Simulation summary

According to r²SCAN+D3(BJ), BaCaY₄O₈ (F-43m, #216) has an ε∞ (isotropic average) of 3.573, a long-wavelength refractive index n∞ averaged over polarisation directions of 1.890 and a birefringence Δn (ne − no) of 0.000.
At the DFT-PBEsol level, Sc₃InN₄ (Pm-3m, #221) (-2% strain applied along the [111] axis) shows a strain energy per atom of 5.272 meV/atom and a stress along the uniaxial loading direction (positive for tension) of -7.186 GPa.
At the HSE06+D3(BJ) level, HfSnTe₄ (C2/m, #12) (remark: doubtful) shows an average DOS within approximately ±0.2 eV of the Fermi level of 0.323 states/eV per atom.
According to DFT-r2SCAN, Y₂Se₃ (Fddd, #70) has a wavenumber of the lowest-lying optical phonon at the Brillouin zone centre (negative if imaginary) of 44.43 cm^-1.
At the DFT-HSE06 level, Ca₂Sn₃PbTe₆ (C2, #5) shows an energy of mixing ΔE_mix (reference states: CaPb₂Te₃ and CaSn₂Te₃, both in space group Immm) of 1.054 meV/atom.
According to DFT-PBEsol, Cs2KCuF6 (Fm-3m) (-1.6% biaxial strain in the (111) plane) has a magnetic moment per atom of 0.20 μB/atom.
According to DFT-PBEsol, Hf₂TaNb₅S₁₂ (P1, #1) (remark: doubtful) has a direction-averaged hole mass mh (harmonic mean) of 2.336 m₀.
At the r²SCAN+rVV10 level, SrCaRh₄Sn₄ (Cmmm, #65) shows an average DOS within approximately ±0.2 eV of the Fermi level of 0.366 states/eV per atom.
According to rVV10, Zr3SeTe5 (P3m1) (+1.6% biaxial strain in the (0001) plane, other dimensions held) has an average DOS within approximately ±0.2 eV of the Fermi level of 0.279 states/eV per atom, a strain energy per atom of 4.279 meV/atom and a mean in-plane stress σ∥ (positive = tensile) of 1.435 GPa.
Measurements on MnPt (P4/mmm) find a band gap of 0 eV (metallic, no gap). At the WC level, MnPt (Pmma, #51) shows a calculated energy band gap of 0.00 eV.
According to DFT-r2SCAN, In₆AlN₇ (I-4m2, #119) (remark: doubtful: the gap is so narrow that the bands may be inverted) has a direction-averaged hole mass mh (harmonic mean) of 0.093 m₀.
At the MACE-MPA-0 (machine-learned potential) level, FeNiSi2 (P4/mmm) shows a formation energy per atom of -0.38 eV/atom.
At the DFT-r2SCAN level, ScIn2AlN4 (I-4) shows a conduction-band effective mass of 0.32 m₀.
At the DFT-PBEsol level, TaRu₂In (Fm-3m, #225) shows a mean atomic volume of 15.6 Å3/atom.
According to r²SCAN+rVV10, B3 BeSe (+1% isotropic strain within the (001) plane) has a mean atomic volume of 17.3 Å3/atom.
According to DFT-HSE06, TiZn₂Sn (P4/mmm, #123) has a wavenumber of the lowest-lying optical phonon at the Brillouin zone centre (negative if imaginary) of 110.8 cm^-1.
According to DFT-r2SCAN, Hf₂O (P-3m1, #164) has a bulk modulus K of 193 GPa.
According to PET-OMat-S (machine-learned potential), Hg₄SSeTe₂ (R3m, #160) has a bulk modulus K of 36 GPa.
According to DFT-PBEsol, CaYAgZn (F-43m, #216) has an average DOS within approximately ±0.2 eV of the Fermi level of 0.681 states/eV per atom, an arithmetic mean of the Voigt and Reuss shear moduli of 27.86 GPa, a Young's modulus (Voigt–Reuss–Hill average) of 71.72 GPa, a stiffness matrix element C11 of 81.92 GPa, a stiffness matrix element C12 of 43.27 GPa and a stiffness matrix element C44 of 35.60 GPa.
At the HISS level, ZrLiSi (P-6m2, #187) shows a Debye characteristic temperature from elastic data of 582.6 K.
At the r²SCAN+rVV10 level, Ir2C (Pnnm) shows an average DOS within approximately ±0.2 eV of the Fermi level of 0.468 states/eV per atom.
According to DFT (LDA), Rb₂AuCuSe₂ (C2/m, #12) (+1% strain applied along the [001] axis) has a calculated minimum direct band gap of 1.367 eV.
At the r²SCAN+D3(BJ)-ATM level, ZrTiS₄Br₄ (C2, #5) shows a direction-averaged hole mass mh (harmonic mean) of 2.772 m₀, a highest phonon frequency at q = 0 for the cell used in the calculation of 574.7 cm^-1 and an energy of mixing ΔE_mix (reference states: ZrS₂Br₂ and TiS₂Br₂, both in space group C2/m) of 5.215 meV/atom.
At the DFT-HSE06 level, Ti₂MoZr₆N₃ (C2/m, #12) (-3% axial strain along [010] at fixed cross-section) shows a calculated energy band gap of 0.00 eV.